Computed values

Formula  Space group  Case  Theory  Remark  Result  measured
ZrVS4  P-3m1  -0.5% biaxial strain in the (0001) plane  PBE+D3(BJ)  doubtful  electronic DOS in a window of about ±0.2 eV centered on the Fermi energy 0.275 states/eV per atom; spin polarization near the Fermi level 74.09 %  -
double perovskite strontium copper tungstate  -  +1.5% [100] uniaxial strain  DFT-PBE  -  electronic DOS in a window of about ±0.2 eV centered on the Fermi energy 0.127 states/eV per atom; spin polarization near the Fermi level -86.05 %; maximum local spin moment 0.614 Bohr magnetons; total energy per atom referenced to zero strain 0.932 meV per atom; uniaxial stress (+ tensile, − compressive) 1.724 GPa  Sr2CuWO6 (I4/m): ordered moment 0.57 μB (for Cu, at 3 K, by neutron diffraction, on a powder)
rock-salt TiN  Fm-3m  -  WC  -  electronic DOS in a window of about ±0.2 eV centered on the Fermi energy 0.404 states/eV per atom; average Fermi velocity 7.304 10⁵ m/s  -
EuIn2Si2  P4mm  -  DFT-PBEsol  doubtful  electronic DOS in a window of about ±0.2 eV centered on the Fermi energy 0.467 states/eV per atom; spin polarization near the Fermi level 54.15 %  -
BiNbSe4  Cmmm  -  rSCAN  doubtful  electronic DOS in a window of about ±0.2 eV centered on the Fermi energy 0.220 states/eV per atom  -
Al3N4Ti  Pm-3m  at the lattice parameters of TiGa3N4  DFT-PBE  -  electronic DOS in a window of about ±0.2 eV centered on the Fermi energy 0.222 states/eV per atom; spin polarization near the Fermi level 7.95 %; maximum local spin moment 0.163 Bohr magnetons  -
Ag2AuSn  P3m1  -  DFT (LDA)  doubtful  electronic DOS in a window of about ±0.2 eV centered on the Fermi energy 0.312 states/eV per atom  -
Ge3Ni3PdSi  Pm  uniaxially strained by +3.6% along [100], zero transverse strain  PW91  -  electronic DOS in a window of about ±0.2 eV centered on the Fermi energy 0.318 states/eV per atom  -